Simulation summary

monoclinic Mg<sub>2</sub>ScPd<sub>2</sub> (C2/m) by HSE → V/N 17.7 Å³ per atom
rhombohedral HgCd<sub>2</sub>S<sub>2</sub>Se (R3m) by GGA-PBEsol → V/N 26.0 Å³ per atom
NiAs-type niobium monosulfide by rMS-RPBEl → V/N 15.5 Å³ per atom; vs experiment: volume 15.42 Å³/atom (diffraction)
HfPdPtAu (F222) by GGA-PBEsol → V/N 16.3 Å³ per atom
tetragonal BaPdSnSi<sub>2</sub> (I4mm) by GGA-PBEsol → V/N 21.8 Å³ per atom
tetragonal ordered In<sub>2.5</sub>Ga<sub>0.5</sub>S<sub>4</sub> (I-4), at a pressure of 8 GPa by GGA-PBEsol → V/N 18.4 Å³ per atom
tetragonal Ca<sub>4</sub>AuCu (I422) by r²SCAN → V/N 29.0 Å³ per atom
HfRuIrAl (F-43m) by r²SCAN+rVV10 → V/N 15.1 Å³ per atom
tetragonal SrAg<sub>2</sub>Te<sub>2</sub> (I4/mmm) by DFT-LDA → V/N 25.8 Å³ per atom
orthorhombic copper germanide by HSE → V/N 12.8 Å³ per atom
RbMgAgTe2 (I-4m2) by r²SCAN → V/N 32.3 Å³ per atom
monoclinic ordered CuGa<sub>0.5</sub>Al<sub>0.5</sub>OSe (C2) by GGA-PBEsol → V/N 15.7 Å³ per atom